First-principles data

r2SCAN with spin–orbit coupling run on tetragonal Sc2HfZr4Ti (space group P4/mmm) finished: magnetic anisotropy constant K = 0.41 MJ/m³, magnetocrystalline anisotropy energy = 0.46 meV per magnetic atom
r2SCAN with spin–orbit coupling run on rhombohedral Na4MnIn3Se8 (space group R-3m) finished: m_orb(Mn) for M ∥ c = 0.018 μ_B, orbital contribution to the Mn magnetic moment with spins oriented along the a axis = 0.017 μ_B
r2SCAN with spin–orbit coupling run on trigonal Ca4Ta2O9 (space group P-3c1), n-type conduction (remark: The electrons are so heavy that they may hop rather than move in bands, which the calculation assumes) finished: maximum S²σ/τ at room temperature = 8.5 ×10¹⁰ W/(m K² s), maximum S²σ/τ at 600 K = 9.9 ×10¹⁰ W/(m K² s), maximum S²σ/τ at 900 K = 9.4 ×10¹⁰ W/(m K² s)
r²SCAN run on tetragonal BaSr4In (space group P4/mmm) finished: main component Vzz of the EFG tensor at Ba = -7.56 ×10²¹ V/m², asymmetry parameter η of the Ba EFG tensor = 0.00, absolute value of eQV_zz/h at the barium nucleus = 43.1 MHz, maximum barium nuclear quadrupole resonance (NQR) frequency = 21.6 MHz, main component Vzz of the EFG tensor at In = -6.20 ×10²¹ V/m², asymmetry parameter η of the In EFG tensor = 0.00
GW (G₀W₀@HSE06) run on Cu2CdSnSe3S (space group Cm) finished: calculated direct gap Eg^dir = 0.97 eV
r2SCAN with HSE06 band edges run on monoclinic AgAlGe2O6 (space group C2/c), Si_Al, atomic chemical potentials pinned by the products of host decomposition (remark: further charges may be stable) finished: defect formation energy at the valence band maximum (q = +1) = -0.79 eV
r2SCAN+rVV10 run on P43212 ZnP2(001) on P3221 SiO2(01-11) finished: separation work = 0.44 J m⁻², interface dipole = -0.58 eV
r²SCAN run on monoclinic Sc2Pd2Au (space group C2/c) finished: main component Vzz of the EFG tensor at Au = 14.7 ×10²¹ V/m², asymmetry parameter η of the Au EFG tensor = 0.44, absolute value of eQV_zz/h at the gold nucleus = 195 MHz, maximum gold nuclear quadrupole resonance (NQR) frequency = 100 MHz
HSE06 run on Si (elemental silicon), Mn_i finished: (+2/+1) charge transition level above the VBM = 0.40 eV, (+2/+1) charge transition level below the CBM = 0.75 eV, (+1/0) charge transition level above the VBM = 0.95 eV, (+1/0) charge transition level below the CBM = 0.19 eV; vs lab value: Si (Fd-3m): defect level above the valence band = 0.25 eV (for Mn, double donor, +/++, interstitial), defect level above the valence band = 0.26 eV (for Mn, donor, ++/+, interstitial), defect level above the valence band = 0.75 eV (for Mn, donor (0/+), interstitial), defect level below the conduction band = 0.43 eV (for Mn, donor, interstitial Mn)
r²SCAN run on orthorhombic BiGaO4 (space group Cmmm) finished: main component Vzz of the EFG tensor at Bi = 20.4 ×10²¹ V/m²
r2SCAN with HSE06 band edges run on monazite-type bismuth orthophosphate (space group P2_1/c), O_i finished: number of unpaired electrons per defect of charge +2 = 0.00, number of unpaired electrons per defect of charge +1 = 1, number of unpaired electrons per defect of charge 0 = 0.00, number of unpaired electrons per defect of charge -2 = 0.00
r2SCAN+rVV10 run on hcp thulium finished: average volume per atom = 30 Å³/atom; vs lab value: volume = 30.27 Å³/atom (diffraction)
GW (G₀W₀@r2SCAN) run on PtSe2 (space group R-3m) finished: calculated direct gap Eg^dir = 1.29 eV, Z(VBM) = 0.75, quasiparticle weight at the conduction band minimum = 0.76, calculated electronic band gap Eg with SOC included = 0.79 eV, calculated direct band gap with SOC = 1.25 eV; vs lab value: PtSe2 (1T, P-3m1): band gap = 0.62 eV (film, bilayer, scanning tunneling spectroscopy)
B3LYP run on hcp holmium (remark: 4f moments left out) finished: spin moment of holmium = 0.36 μ_B; vs lab value: ordered moment = 9.7 μB (for Ho, approximate, conical spin arrangement about c axis, neutron diffraction)
r2SCAN with spin–orbit coupling run on orthorhombic SrCaMnSe3 (space group Cmcm) finished: magnetic anisotropy constant K = 0.048 MJ/m³, magnetocrystalline anisotropy energy = 0.047 meV per magnetic atom
r²SCAN run on hexagonal Mg3Pt (space group P6_3cm) finished: main component Vzz of the EFG tensor at Pt = -6.61 ×10²¹ V/m², asymmetry parameter η of the Pt EFG tensor = 0.40
r²SCAN run on tetragonal Nb5WMn4 (space group P4/mmm) finished: hull distance = 92 meV atom⁻¹
r²SCAN run on monoclinic Rh6PtSn (space group C2/m) finished: main component Vzz of the EFG tensor at Pt = -4.03 ×10²¹ V/m², asymmetry parameter η of the Pt EFG tensor = 0.02
r2SCAN with spin–orbit coupling run on tetragonal TaMnNi14 (space group P4/mmm) finished: magnetic anisotropy constant K = 0.66 MJ/m³, magnetocrystalline anisotropy energy = 0.056 meV per magnetic atom, magnetocrystalline anisotropy field μ₀H_A = 2.2 T, hardness parameter κ = 1.23, theoretical limit of the magnetic energy product (BH)_max = 108 kJ/m³
r²SCAN run on LiCo6Ge6 (space group P6/mmm) finished: average Bader charge of Co = -0.14 e, average Bader charge of Ge = -0.01 e
r²SCAN run on Pt5Ge2 (space group C2/c) finished: ħω of the lowest plasmon = 20.51 eV
r2SCAN with HSE06 band edges run on interface between vanadium disilicide and AlGaAs2(001) (remark: this method failed a lab check: a barrier's change between two contacts on one III–V crystal; this method failed a lab check: a barrier's change between two nitrides or other such compounds on Si or Ge) finished: n-type Schottky barrier height = 0.89 eV, p-type Schottky barrier height = 0.85 eV
HSE06 run on amorphous Al2O3, Bi on Al's site (remark: this method failed its lab check; a learned potential made the glass) finished: site-to-site standard deviation of the ε(+2/+1) transition level relative to the valence band maximum = 0.63 eV, site-to-site standard deviation of the ε(+2/0) transition level relative to the valence band maximum = 0.60 eV
r2SCAN shifted to the HSE06 gap run on Mg2PaOsO8 (space group Cmmm) finished: α_direct at λ = 589 nm = 33 per μm